Simulation summary

| Compound | Symmetry | System | measured | Functional | Remark | Result |
|---|---|---|---|---|---|---|
| MgCu2Ga | P4/mmm | +2.4% shear strain between [100] and [001] | - | DFT (PBEsol) | without LO-TO splitting | top optical phonon 308 cm⁻¹ |
| Ga4B2As3Sb3 | P3m1 | - | - | N12 | - | elastic constant C44 38.51 GPa; Poisson's ratio (Hill average) 0.244; Vickers hardness (empirical estimate) 6.120 GPa; longitudinal speed of sound in a polycrystal 4.656 km/s; transverse speed of sound in a polycrystal 2.709 km/s; elastic Debye temperature 317.8 K |
| trigonal GeSi2 | #164 | - | - | evGW0@r²SCAN | - | computed band gap 1.06 eV |
| tetragonal Na2GeMoN4 | #82 | +1.6% [001] uniaxial strain, lateral dimensions fixed | - | M06 | - | computed smallest direct gap 3.937 eV |
| hexagonal SrHOI | #186 | -3% biaxial (0001) strain at constant perpendicular cell length | - | DFT (r2SCAN) | - | lowest optical phonon at the zone centre (negative if imaginary) 33.27 cm⁻¹; mean electronic relative permittivity 3.385; long-wavelength refractive index (mean over directions) 1.840; birefringence (extraordinary less ordinary index) -0.012 |
| orthorhombic ZnCuRuZr | #47 | - | - | SG4 | - | density of states within about 0.2 eV of the Fermi level 0.682 states/eV per atom; mean Fermi velocity 3.760 10⁵ m/s |
| trigonal BaSi2 | #164 | -0.75% biaxial strain parallel to (0001) | - | DFT (PBEsol) | - | density of states within about 0.2 eV of the Fermi level 0.354 states/eV per atom; mean Fermi velocity 5.963 10⁵ m/s; Drude plasma energy (mean over directions) 4.032 eV; Drude plasma energy (in the basal plane) 4.297 eV; Drude plasma energy (along c) 3.442 eV; resistivity times mean free path, ρλ (mean over directions) 21.14 10⁻¹⁶ Ω m² |
| 4H-SiC | - | +0.5% biaxial strain parallel to (10-10) | unstrained SiC (3C, F-43m): smallest direct gap = 6.0 eV (298 K) | DFT (r2SCAN) | - | computed smallest direct gap 3.758 eV |
| rhombohedral Al5NP4 | #160 | - | - | hybrid DFT (HSE06) | - | computed band gap 1.38 eV |
| monoclinic ZnMgCa4O6 | #12 | - | - | DD-RSH-CAM | - | computed band gap 6.87 eV |
| rhombohedral BiTaNa2O6 | #146 | - | - | DFT (r2SCAN) | - | energy of formation -2.04 eV per atom |
| orthorhombic ScLu3Se3O4 | #38 | - | - | DFT (r2SCAN) | without LO-TO splitting | top optical phonon 546 cm⁻¹ |
| monoclinic Ga2VTa | #6 | - | - | optPBE-vdW | - | density of states within about 0.4 eV of the Fermi level 0.475 states/eV per atom |
| monoclinic AlRhI6 | #5 | - | - | SevenNet-0+D3(BJ) (machine-learned potential) | - | bulk modulus 18 GPa |
| monoclinic MoWSe4 | #8 | - | MoWSe4 (alloy, P63/mmc): smallest direct gap = 1.6 eV (80 K, reflectance) | r²SCAN+D3(BJ) | - | computed smallest direct gap 1.472 eV |
| tetragonal In2LiSbTe2 | #119 | +0.75% biaxial strain parallel to (110) | - | PET-OMAD-S (machine-learned potential) | - | lowest optical phonon at the zone centre (negative if imaginary) 38.49 cm⁻¹ |
| BaCuZn2 | R-3m | - | - | OFR2 | doubtful: it includes the strain energy of another functional's geometry | energy of formation -0.17 eV per atom |
| V3B4 | Immm | +2% uniaxial strain along [100] | - | PET-OMat-S (machine-learned potential) | - | lowest optical phonon at the zone centre (negative if imaginary) 237.0 cm⁻¹ |
| rhombohedral MgSrS2O8 | #148 | - | - | DFT-LDA | - | computed band gap 6.00 eV |
| cubic Ge3N4 | #220 | - | - | DFT (r2SCAN) | - | highest zone-centre vibration of the computed cell 856.8 cm⁻¹ |
| tetragonal ZnAgCa2 | #123 | - | - | PET-OMat-S (machine-learned potential) | - | volume 25.5 Å³ per atom |
| Pb3Hf2TiO9 | P3m1 | - | - | DFT-LDA | - | computed band gap 2.74 eV |
| monoclinic GeSi3C6 | #8 | under 5 GPa | - | hybrid DFT (HSE06) | - | volume 9.4 Å³ per atom |
| trigonal Ta2CN | #164 | - | - | DFT-LDA | - | volume 10.9 Å³ per atom |